{"compound": "Fr5H3I2", "space_group": "C2/m", "method": "r2SCAN+rVV10", "cell volume per atom [A^3/atom]": 43.8}
{"compound": "C4H7N3O3", "space_group": "P2_1/c", "method": "r2SCAN+rVV10", "cell volume per atom [A^3/atom]": 8.7, "experiment": "volume = 8.67 Å³/atom (293 K, diffraction)"}
{"compound": "Hf3Ru2Zn", "space_group": "P4/mmm", "method": "r2SCAN", "cell volume per atom [A^3/atom]": 17.1}
{"compound": "Sr2CuRuO6", "space_group": "C2/m", "method": "r2SCAN", "cell volume per atom [A^3/atom]": 11.9}